Calculated properties

Within HSE06, Mg2Ti4CN in P-3m1 is found to have a computed energy band gap of 0.00 eV.
FeNi in Pm-3m was studied in PBEsol, where its V/N equals 11.2 Å3/atom. As measured, FeNi (P4/mmm) has a volume of 11.49 Å³/atom (diffraction).
PbZrS₃ in Pm-3m was studied in PBEsol, where its V/N equals 24.1 Å3/atom. Experiment gives PbZrS3 (Pnma) a volume of 23.63 Å³/atom (diffraction).
Within r2SCAN, KAuCl₄ (potassium tetrachloroaurate) in P2₁/c (uniaxially strained by +1.6% along [010]) is found to have a computed E_g^dir of 1.657 eV.
Within PBEsol, Ta₆PdSn in P3 (remark: doubtful: the average over energy may be far from the value at the Fermi level itself, and can even change the other way) is found to have a mean density of states in a window of roughly ±0.4 eV centred on E_F of 1.020 states/eV per atom.
B20 MnSi in P213 was studied in PBEsol, where its lattice parameter a equals 4.484 Å, its crystal density equals 6.119 g/cm^3, its mean nearest-neighbour (NN) spacing equals 2.267 Å, its shortest bond length from Si to its first coordination sphere equals 2.267 Å and its longest Si bond length in the first coordination shell equals 2.771 Å. Experiment gives it a = 4.557 Å (cubic) and a density of 5.9 g/cm³ (given as specific gravity).
Within PET-OMat-S (machine-learned potential), Ca8BiPTe4Br2 in C222 (remark: without LO-TO splitting) is found to have a highest phonon wavenumber at q = 0 (without LO–TO splitting) of 235 1/cm.
Within PBEsol, hcp cadmium (at p = 4.5 GPa) (remark: doubtful: the k-mesh, or the interpolation on it, may be too coarse) is found to have a V/N of 19.5 Å3/atom. Experimentally, Cd (P63/mmc) at ambient pressure has a volume of 21.59 Å³/atom (diffraction).